Computed values

According to SevenNet-l3i5 (machine-learned potential), the (010) surface of Ga6PAs5 (space group Cm) (6.1 Å film) has a surface energy per unit area of 0.58 J/m^2.

According to HSE06@PBE, a (010) slab of Ge2SiN4 (space group No. 11) (7.6 Å thick film) has an EA of 4.48 eV.

According to r²SCAN+rVV10, a (10-10) slab of C14 TaCo2 (space group No. 194) (8.3 Å thick film) has a calculated bandgap of 0.00 eV.

According to vdW-DF-cx+U, magnesium at the gallium position (next to 1 As and 3 Sb) in Ga2AlAs2Sb (space group No. 156) (1-in-8 replacement) (remark: doubtful) has a total spin magnetic moment of the cell of 0.333 μB and a largest local magnetic moment (spin contribution) of 0.039 μB.

At the r²SCAN level, CoNiSi2 (space group P21) shows a volume per atom of 10.8 Å³ per atom.

At the r²SCAN+D3(BJ) level, a nanosheet of GeSSe (space group No. 156) (thickness of 2 layers) shows a calculated bandgap of 0.19 eV.

According to LDA, a thin (100)-oriented layer of FeCoNi (film thickness ca. 12 Å, {0001} surface in the underlying hexagonal setting, Mn substitution at the outermost Co positions) (remark: doubtful) has a work function φ of 5.36 eV.

According to PBE, a neutral native carbon interstitial in Si6CGe5 (space group No. 156) (cell size N_atoms = 36) has a maximum change in position of a host atom of 0.431 Å.

At the B3LYP level, Ga substituting for Pb (site 2 of 3) in Pb3ZrTi2O9 (space group P4mm) (1 in 6) (remark: doubtful) shows a total spin magnetic moment of the cell of 0.500 μB and a largest local magnetic moment (spin contribution) of 0.105 μB.

Experiment gives bulk LiNbO3 (R3c) a smallest direct gap of 4.12 eV (optical absorption). According to LDA, the (11-20) surface of ferroelectric LiNbO3 (space group R3c) (10.4 Å film) has a calculated minimum vertical band gap of 2.999 eV.

At the PBE+rVV10L level, a (010) slab of Pb5SnSe6 (space group No. 12) (6.4 Å thick film) shows a calculated bandgap of 0.00 eV.

At the CHGNet 0.3.0 (machine-learned potential) level, RuWO5 (space group No. 38) (remark: without LO-TO splitting) shows a highest-frequency Γ mode without LO–TO splitting of 737 cm^-1.

According to r²SCAN, a (001) slab of fcc Ni (10.6 Å thick film) (remark: doubtful) has a DOS at EF of 1.198 states/eV per atom.

At the PBE level, a sheet of Hf3S5Se shows an ionization potential of 6.14 eV.

At the r²SCAN level, alpha-CuInSe2 (at a (001) biaxial strain of +1.5%) shows a calculated highest occupied to lowest unoccupied eigenvalue gap of 0.000 eV.

According to PBE0+D3(BJ)-ATM, a thin (110)-oriented layer of CsCl (roughly 14 Å in thickness, outermost Cl sites occupied by I) has a calculated bandgap of 5.05 eV.

At the LDA level, a (11-20) slab of TiP (space group No. 194) (3.5 Å thick film) shows a near-Fermi-level density of states (DOS, window half-width ≈ 0.2 eV) of 0.584 states/eV per atom.

According to PBEsol, HfNbTi2O8 (space group No. 35) (remark: doubtful) has a near-Fermi-level density of states (DOS, window half-width ≈ 0.4 eV) of 0.345 states/eV per atom and a spin polarization P close to the Fermi level of 37.96 %.

According to PET-OMat-S (machine-learned potential), a (010) slab of FeCo2Pt (space group No. 12) (7.7 Å thick film) has a surface energy per unit area of 2.25 J/m^2.

At the LDA level, the (11-20) surface of Pb2PF (space group R-3m) (4.2 Å film) (remark: doubtful: it includes the strain energy of another functional's geometry) shows a surface energy per unit area of 0.44 J/m^2.

Experimentally, bulk Zr0.5Ti0.5O2 (alloy, Pbcn) has a band gap of 3.65 eV (diffuse reflectance at room temperature). According to PW91, a (100) slab of ordered Zr0.5Ti0.5O2 (space group No. 119) (9.7 Å thick film) has a calculated bandgap of 2.41 eV.

At the r²SCAN level, a (010) slab of NbW (space group No. 65) (11.4 Å thick film) shows a near-Fermi-level density of states (DOS, window half-width ≈ 0.2 eV) of 0.846 states/eV per atom.

According to r²SCAN+D3(BJ), a nanosheet of HfZrSn2S8 (space group No. 6) (thickness of 2 layers) has a conduction-band effective mass of 0.69 m₀.

At the HSE03 level, a (110) slab of CoSbO4 (space group No. 74) (8.4 Å thick film) shows an EA of 4.66 eV.

According to HSE06@PBE, BaAg2S2 (space group P-3m1) has a calculated minimum vertical band gap of 1.888 eV.

At the PBEsol level, Ta substituting for Nb (site 1 of 3) in Hf2Nb3WN6 (space group P3m1) (8.33% Ta) shows a near-Fermi-level density of states (DOS, window half-width ≈ 0.4 eV) of 0.316 states/eV per atom.

According to PW91, InGaAl4As4Sb2 (space group No. 8) has a conduction-band effective mass of 0.08 m₀.

At the PBE+D3(BJ) level, a neutral selenium vacancy defect in ZrSeTe (space group No. 156) (27-atom supercell, elemental reference states) shows an E_f of 3.46 eV.

According to rev-vdW-DF2, a sheet of PbGePBr (space group Pmn21) (2 layers) has a mean nearest-neighbour distance of 2.648 Å, a vertical height h between the lowest and highest atoms of 20.80 Å and a mean spacing of neighbouring layers of 11.54 Å.

According to PBEsol, a thin (11-20)-oriented layer of Ca2N (with a thickness of about 9 Å) has an a-axis lattice constant of 6.161 Å, a unit cell dimension b of 6.673 Å, a mean nearest-neighbour distance of 2.267 Å and a vertical height h between the lowest and highest atoms of 7.066 Å.

According to AM05, the (010) surface of TaNb (space group Cmmm) (9.3 Å film) has a work function φ of 4.21 eV.

When HfO2 (phase not stated) is measured, the electron affinity is 2.7 eV. At the HSE06@PBE level, a (010) slab of baddeleyite-type HfO2 (5.2 Å thick film) shows an EA of 1.69 eV.